First-principles data

| Crystal | Space group | System | Functional | Remark | Result | experiment |
|---|---|---|---|---|---|---|
| Si7C6Ge | R3m | - | r²SCAN+rVV10 | - | DOS near EF (about ±0.4 eV) 0.117 states/eV per atom | - |
| rocksalt lithium chloride | - | - | revPBE+D3(BJ) | doubtful | electron effective mass m* 0.48 m₀ | - |
| orthorhombic cadmium antimonide | Pbca, orthorhombic | - | GGA-PBE | - | volume 30 A^3/atom | volume = 28.46 Å³/atom (diffraction) |
| marcasite-type ruthenium diarsenide | - | - | GGA-PBE | - | lowest q = 0 optical phonon frequency ν_opt (minus sign if imaginary) 124.8 cm-1 | - |
| brookite (titania) | - | uniaxial strain ε = +3% along [010] | GGA-PBE | - | volume 11 A^3/atom | unstrained TiO2 (Pbca): volume = 10.72 Å³/atom (diffraction) |
| tetragonal Sr2ZrRuO6 | P4/mmm, tetragonal | - | MACE-MPA-0 (machine-learned potential) | not the ground state | volume 14 A^3/atom | - |
| LaFeO3 | R3m | - | GGA-PBE | - | volumetric mass density 6.496 g/cc; ⟨dNN⟩ 2.035 Å; unit-cell edge length a 5.570 Å; c lattice constant 6.930 Å; mean distance between the lanthanum site and the 3 closest atoms 2.482 Å | LaFeO3 (orthorhombic perovskite, Pbnm setting, Pnma): density = 6.656 g/cm³ (X-ray density) |
| monoclinic Sc3In2AlN6 | C2/m, monoclinic | (001)-plane biaxial strain: -1.5% | LDA | doubtful | hole effective mass mh* harmonically averaged over directions 0.464 m₀ | - |